Computed values

K$_{4}$Ag$_{3}$Cl$_{10}$ in I4/mmm
functional: r2SCAN+rVV10
n(K 3p) per atom summed over filled states: 6.0
centroid of the occupied K 3p PDOS (E$_{F}$ = 0): -12.59 eV
n(Ag 4d) per atom summed over filled states: 9.5
centroid of the occupied Ag 4d PDOS (E$_{F}$ = 0): -3.70 eV
n(Cl 3p) per atom summed over filled states: 5.6
centroid of the occupied Cl 3p PDOS (E$_{F}$ = 0): -2.42 eV

Ba$_{2}$CaO$_{3}$ in P$\bar{3}$m1
functional: r2SCAN
mean Bader charge on barium atoms: 1.46 e
mean Bader charge on calcium atoms: 1.56 e
mean Bader charge on oxygen atoms: -1.50 e

CaAuSi in Imm2
functional: r2SCAN
remark: metallic, and in good metals electrons carry most of the heat
B/G ratio: 1.65
longitudinal elastic wave velocity (v$_{l}$): 4.55 km/s
v$_{t}$: 2.63 km/s
Debye-averaged speed of sound: 2.92 km/s
Debye temperature (Θ$_{D}$): 320 K
minimal lattice thermal conductivity (k$_{min}$): 0.74 W/mK

LiCaYBr6 in P-31c
functional: r2SCAN+rVV10
mean atomic volume: 29.5 Å3/atom

NaLi$_{2}$(NH)(NH$_{2}$) in Pm
functional: r2SCAN shifted to the HSE06 gap
long-wavelength refractive index: 1.71
clamped-ion dielectric permittivity ε(∞): 2.93
real refractive index (589 nm): 1.77
double refraction at long wavelengths: 0.047
birefringence Δn at 589 nm: 0.086
threshold energy for direct absorption of 1 per micrometer: 2.84 eV

chromium niobate (CrNbO$_{4}$) in C2/m
functional: r2SCAN+U
mean combined spin moment of each Cr atom and the polarization it induces: 3 μB

MgPd$_{14}$Al in P4/mmm
functional: r2SCAN
imaginary dielectric function ε$_{2}$ (interband only) at 3 eV: 10
imaginary dielectric function ε$_{2}$ (interband only) at 5 eV: 5.3

KCd$_{3}$Cl$_{7}$·4H$_{2}$O in P2$_{1}$/m
functional: r2SCAN+rVV10
mean atomic volume: 15.8 Å3/atom
observed: volume 16.45 Å³/atom (diffraction)

NbRh3Ga2 in P4/mmm
functional: r2SCAN
ρλ product along the least favorable axis: 16.2 ×10⁻¹⁶ Ω m²

RbNaMoF$_{6}$ in P$\bar{3}$1c
functional: r2SCAN+U
ΔH$_{f}$: -2.94 eV/atom

SrCu$_{2}$ in I4$_{1}$/amd
functional: r2SCAN
optical dielectric constant (real part, 633 nm): -4.8
Im(ε) at 633 nm: 15

PdCu$_{5}$Au$_{2}$ in I4/mmm
functional: r2SCAN
mean Bader charge on palladium atoms: -0.22 e
mean Bader charge on copper atoms: 0.24 e
mean Bader charge on gold atoms: -0.49 e